RPBE+D3 gives Bi₂SSeTe (R3m) a hole mass (harmonic mean over directions) of 0.308 m_e. HSE06 predicts that the (10-11) surface of trigonal Te (P3121) (5.3 Å film) has a calculated band gap of 0.00 eV. As measured, bulk Te (P3221) has a band gap of 0.33 eV (single crystal, 10 K, absorption edge fitted with exciton theory). PET-OMat-S (machine-learned potential) predicts that Sc<sub>2</sub>In<sub>2</sub>AlN<sub>5</sub> (C2/m) has a bulk modulus of 177 GPa. PBEsol predicts that the (001) face of altaite (PbTe) (12.9 Å film) (remark: doubtful: the k-points may have missed a band edge, or a crossing of bands) has an ionization potential of 4.63 eV. When PbTe (Fm-3m) is measured, the ionisation energy is 5 eV (photoemission threshold). r2SCAN gives CaN<sub>2</sub> (I4/mmm) a density of states within about 0.4 eV of the Fermi level of 0.451 states/eV per atom. PBE0@PBE predicts that the (10-10) face of wurtzite BeO (P6<sub>3</sub>mc) (9.3 Å film) has a calculated smallest direct gap of 8.079 eV. Experimentally, bulk BeO (wurtzite, P63mc) has a band gap of 10.59 eV. r2SCAN predicts that ZrTiCl<sub>8</sub> (P2) (remark: doubtful: it includes the strain energy of another functional's geometry) has an energy of mixing from ZrCl4 and TiCl4 in the P2/c structure of 1.900 meV/atom. rev-vdW-DF2 gives neutral niobium on the ruthenium site (Nb<sub>Ru</sub>) (14-fold site) in NbRu<sub>3</sub>Al<sub>2</sub> (Cmmm) (24-atom cell, from the pure elements) (remark: doubtful: it includes the strain energy of another functional's geometry) a defect formation energy of 1.70 eV. LDA predicts that a neutral vanadium-on-Ga antisite in GaVC₂ (R3m) (28 atoms per supercell) has a net spin moment of the cell of 0.000 μB and a largest spin moment on one atom of 0.000 μB. r2SCAN predicts that a neutral vacant tin site (Va<sub>Sn</sub>) (site 1 of 2) in Sn<sub>4</sub>Ge<sub>2</sub>HfSiO<sub>16</sub> (Fmmm) (24-atom cell) has a calculated widest gap near the Fermi level of 2.096 eV and a calculated gap between filled and empty levels of 0.000 eV. r²SCAN+D3(BJ)-ATM gives phosphorus substituting for tellurium (P<sub>Te</sub>) in InGa<sub>3</sub>TeSe<sub>3</sub> (P3m1) (under -0.75% of biaxial strain in the (0001) plane (on the ordered crystal's own axes), 1 in 4) (remark: doubtful: the moment doesn't fit the electron count, so bands are partly filled on this k-mesh) a net spin moment of the cell of 0.556 μB and a largest spin moment on one atom of 0.070 μB. PBE+D3(BJ) gives a nanosheet of BiSbTe<sub>3</sub> (C2/m) (1 layer) a mean distance to the nearest neighbour of 3.025 Å, a height between the outermost atoms of 7.508 Å, a lattice constant a of 4.290 Å and a lattice constant b of 7.449 Å. r2SCAN gives PdNi<sub>5</sub> (C2/m) a net moment of 0.68 μB per atom. SevenNet-0 (machine-learned potential) gives a neutral O vacancy (site 3 of 6) in InGaAl2O6 (Cm) (30-atom cell, from the pure elements) (remark: doubtful: it relaxed to a cell whose proportions differ from the given one's by over 8%) a defect formation energy of 4.54 eV. mBJ gives a neutral As interstitial in Al3NPAs (Imm2) (30-atom cell) a net spin moment of the cell of 1 μB and a largest spin moment on one atom of 0.306 μB. HSE06@PBE gives a neutral vacant tellurium site (Va<sub>Te</sub>) (site 3 of 5) in MgZn<sub>4</sub>Te<sub>5</sub> (Cm) (30-atom cell) a calculated widest gap near the Fermi level of 1.772 eV and a calculated gap between filled and empty levels of 1.772 eV. HSE06@PBE gives the (11-20) face of CuPt-ordered GaAlAs<sub>2</sub> (6.0 Å film) an electron affinity of 4.71 eV. PBEsol predicts that FeCo2Si6 (P-3m1) has a density of states within about 0.2 eV of the Fermi level of 0.520 states/eV per atom. PBEsol predicts that the (11-20) face of Ni<sub>2</sub>PAs (P-6m2) (8.7 Å film) has a mean distance to the nearest neighbour of 2.255 Å, a distance between the film's outermost nuclei of 7.265 Å and a shortest distance between two atoms of 2.160 Å. HSE03 gives MgCdO<sub>2</sub> (P-4m2) a calculated band gap of 2.28 eV. BLYP gives Hf<sub>2</sub>ZrCN<sub>2</sub> (P3m1) a density of states within about 0.4 eV of the Fermi level of 0.285 states/eV per atom. PBE+D3 gives a nanosheet of SiS<sub>2</sub> (P2<sub>1</sub>/c) (1 layer) a calculated band gap of 3.13 eV. PBE+D3(BJ) predicts that a neutral vacant sulfur site (Va<sub>S</sub>) (site 2 of 4) in MoSSe (P3m1) (36-atom cell) has a mean outward shift of the defect site's first shell of neighbours of 0.007 Å and a largest shift of a host atom of 0.091 Å. revPBE gives the (11-20) surface of CdZnSSe (P3m1) (8.2 Å film) (remark: doubtful: it includes the strain energy of another functional's geometry) a surface energy of 0.20 J/m². PBE+D3(BJ) gives a nanosheet of Au<sub>2</sub>SO<sub>4</sub> (Fddd) (2 layers) a calculated band gap of 1.37 eV. PBE predicts that the (11-20) face of CaZrO<sub>3</sub> (P3m1) (3.5 Å film) has an ionization potential of 5.35 eV. PBE gives the (110) face of MnZn (Pm-3m) (4.2 Å film) (remark: not the ground state; doubtful) a spin polarisation near the Fermi level of -63.02 %. r2SCAN gives the (100) face of TaMo (Cmmm) (9.6 Å film) a density of states within about 0.2 eV of the Fermi level of 1.129 states/eV per atom. HSE06 predicts that Bi substituting for Se (next to 4 Zn) in Cd2Zn3Se3Te2 (Cm) (1 in 9) has a calculated widest gap near the Fermi level of 0.777 eV and a largest spin moment on one atom of 0.236 μB. PET-OMAD-S (machine-learned potential) gives NbAl<sub>12</sub> (Im-3) a shear modulus (Hill average) of 34.68 GPa, a Young's modulus (Hill average) of 92.36 GPa, an elastic constant C11 of 146.1 GPa, an elastic constant C12 of 64.21 GPa, an elastic constant C44 of 31.02 GPa and a Poisson's ratio (Hill average) of 0.332. PBEsol gives GaAl<sub>5</sub> (C2/m) an energy of formation of 0.01 eV per atom. PBEsol gives the (11-20) face of Cs<sub>2</sub>TiCl<sub>3</sub>Br<sub>3</sub> (R3m) (3.7 Å film) an electron affinity of 4.45 eV.